Computed values

Formula; Symmetry; System; Functional; Remark; Result; measured
rock salt AlN with Ca on 25% of the cation sites and Ta on 12.5% of the cation sites; -; stress-free, one quasi-random Al30Ca12Ta6N48 cell; HSE06 on r2SCAN+rVV10 geometries; this method missed its lab check; theoretical band gap (counting any defect levels) 2.69 eV; -
perovskite-type SrTiO3 in which magnesium replaces 1 of the strontium atoms in 4 formula units; -; stress-free, space group Pm; DD-PBE0 on r2SCAN+rVV10 geometries; not checked against measurements; theoretical band gap 3.98 eV; -
180° domain wall on the (11-20) plane in wurtzite MgTe; -; armchair 180° wall, a-lattice strained biaxially by -3%, ⊥ P_s; HSE06 on r2SCAN+rVV10 geometries; "not checked against measurements; small changes of the gap are unreliable"; "theoretical band gap (of a single domain, on the supercell's k-mesh) 3.27 eV; theoretical band gap (with the walls, on the supercell's k-mesh) 3.33 eV; valence band maximum referenced to the monodomain VBM -0.01 eV; conduction band edge relative to a single domain's 0.04 eV"; -
180° domain wall on the (11-20) plane in wurtzite MgSe; -; armchair IDB; HSE06 on r2SCAN+rVV10 geometries; "not checked against measurements; small changes of the gap are unreliable"; "theoretical band gap (of a single domain, on the supercell's k-mesh) 3.62 eV; theoretical band gap (with the walls, on the supercell's k-mesh) 3.56 eV; valence band maximum referenced to the monodomain VBM 0.08 eV; conduction band edge relative to a single domain's 0.02 eV"; -
polar Pca2₁ phase of Hf0.5Zr0.5O2 with 6.25 cat.% Y and compensating vacancies on 1.56% of O sites; -; lattice-matched to the polar phase's (111) plane under +3% biaxial strain, own minimum-energy orientation, cation disorder from a single Hf15Zr15Y2O63 SQS; HSE06 on r2SCAN+rVV10 geometries; not checked against measurements; theoretical band gap (counting any defect levels) 4.99 eV; -
CdTiO3; Pna21; -; DD-PBE0 on r2SCAN+rVV10 geometries; -; theoretical band gap 3.68 eV; CdTiO3 (Pnma): band gap 2.8 eV (powder, diffuse reflectance)
Y/Si co-doped ZrO2 (6.25/3.12 cat.%, antipolar o-phase, Pbca) with 1.56% of its O sites vacant for charge balance; -; zero pressure, one Zr29Y2SiO63 SQS; r2SCAN+rVV10; not checked against measurements; theoretical band gap (counting any defect levels) 4.26 eV; -
a 5-layer stack of MoS2 in AbA BcB CaC AbA BaB stacking; -; sites lettered from the bottom, anions in capitals; rev-vdW-DF2; not checked against measurements; theoretical band gap 0.91 eV; -
germanium-doped monoclinic ZrO2, S.G. P21/c, 3.12% cation-site doping, 1.56% of O sites vacant and uncompensated; -; zero pressure, one Zr31GeO63 SQS; LDA; not checked against measurements; theoretical band gap (counting any defect levels) 2.33 eV; -
a (110) superlattice of rutile TiO2 and GeO2; -; 3 and 1 cation planes in turn, stress-free, space group Pmmm; r2SCAN+rVV10; not checked against measurements; theoretical band gap 2.04 eV; -
bilayer PtS2 stacked AbC AcB with one layer rotated in plane by 180°; -; compressed along the stacking direction at 2 GPa, stacking written bottom first, anions in caps; r2SCAN+rVV10; not checked against measurements; theoretical band gap 1.21 eV; -
polar orthorhombic (space group No. 29) Hf0.5Zr0.5O2 with Si on 6.25% of cation sites and uncompensated V_O on 3.12% of the O sublattice; -; at zero stress, one Hf15Zr15Si2O62 SQS realization, spatially uniform switching, roles of polar and spacer layers exchanged; HSE06 on r2SCAN+rVV10 geometries; the polar phase is strongly distorted; theoretical band gap (at the transition state) 1.95 eV; -
antipolar Pbca-Hf0.5Zr0.5O2 with 3.12% of the host cations replaced by magnesium and 1.56% of the oxygen sites left vacant to compensate; -; lattice-matched to the polar phase's (111) plane under +1% biaxial strain, own minimum-energy orientation, cation disorder from a single Zr16Hf15MgO63 SQS; PBEsol; not checked against measurements; theoretical band gap (counting any defect levels) 3.76 eV; -
perovskite BaTiO3 with 1 Ga and 1 Nb both substituting for Ti per 8 formula units; -; space group Cm, lowest-energy configuration sampled, fully relaxed at zero pressure; HSE06 on r2SCAN+rVV10 geometries; not checked against measurements; theoretical band gap 3.41 eV; -
Hf0.5Zr0.5O2 in the antipolar Pbca structure with a cation-site Ti doping level of 6.25%; -; lattice-matched to the polar phase's (111) plane under +1% biaxial strain, own minimum-energy orientation, cation disorder from a single Hf15Zr15Ti2O64 SQS; r2SCAN+rVV10; not checked against measurements; theoretical band gap (counting any defect levels) 3.32 eV; -
Hf-doped rocksalt Al0.75Sc0.25N with Hf on 18.8% of cation sites and charge-compensating cation vacancies on 6.25%; -; zero pressure, one Al24Sc12Hf9N48 SQS; HSE06 on r2SCAN+rVV10 geometries; this method missed its lab check; theoretical band gap (counting any defect levels) 1.79 eV; -
La-doped tetragonal (P42/nmc) Hf0.5Zr0.5O2 with La on 6.25% of cation sites and compensating vacancies on 1.56% of O sites; -; lattice-matched to the polar phase's (111) plane under -1% biaxial strain, own minimum-energy orientation, cation disorder from a single Hf15Zr15La2O63 SQS; HSE06 on r2SCAN+rVV10 geometries; "not checked against measurements; the tetragonal cell is distorted, and is tetragonal only on average"; theoretical band gap (counting any defect levels) 5.65 eV; -
Lu-doped wurtzite AlN with Lu on 8.33% of cation sites; -; (0001) layer, +3% biaxial strain, one quasi-random Al44Lu4N48 structure, lowest polarization-inversion path found with no constraint on the path, 48 formula units; HSE06 on r2SCAN+rVV10 geometries; -; theoretical band gap (at the transition state) 4.31 eV; -
tetragonal (P42/nmc) HfO2:Nb,N with Nb at a cation-site fraction of 6.25% and N at an anion-site fraction of 3.12%; -; zero pressure, one Hf30Nb2O62N2 SQS; HSE06; "not checked against measurements; the tetragonal cell is distorted, and is tetragonal only on average"; theoretical band gap (counting any defect levels) 4.94 eV; -
layered hexagonal Ga0.75Sc0.25N held planar, containing substitutional oxygen on 6.25% of anion sites compensated by vacancies on 2.08% of cation sites; -; zero pressure, one Ga35Sc12N45O3 SQS; PBEsol; the same calculation in HSE06 missed its lab check; theoretical band gap (counting any defect levels) 1.64 eV; -
P42/nmc tetragonal HfO2 containing 3.12% lutetium and 3.12% tantalum on the metal sites; -; zero pressure, one Hf30LuTaO64 SQS; HSE06; "not checked against measurements; the tetragonal cell is distorted, and is tetragonal only on average"; theoretical band gap (counting any defect levels) 5.58 eV; -
antipolar Pbca-ZrO2 with 12.5% of the host cations replaced by samarium and 3.12% of the oxygen sites left vacant to compensate; -; zero pressure, one Zr28Sm4O62 SQS; HSE06 on r2SCAN+rVV10 geometries; "not checked against measurements; 4f levels left out"; theoretical band gap (counting any defect levels) 5.23 eV; -
(010)-oriented 180° domain boundary in polar orthorhombic ZrO2, space group Pca2_1; -; with the tetragonal pattern reversed and the polar layers shifted by half a cell, strained across the polar axis by 0% along a and +3% along b; r2SCAN+rVV10; not checked against measurements; "theoretical band gap (of a single domain, on the supercell's k-mesh) 4.31 eV; theoretical band gap (with the walls, on the supercell's k-mesh) 4.14 eV; valence band maximum referenced to the monodomain VBM 0.05 eV; conduction band edge relative to a single domain's -0.12 eV"; -
vacancy-compensated La-doped Pca2₁ ZrO2 (La on 6.25% of cation sites, vacancies on 1.56% of O sites) with the dopants filling adjacent cation planes normal to b in turn; -; unstrained Zr30La2O63 supercell; HSE06; not checked against measurements; theoretical band gap (counting any defect levels) 5.05 eV; -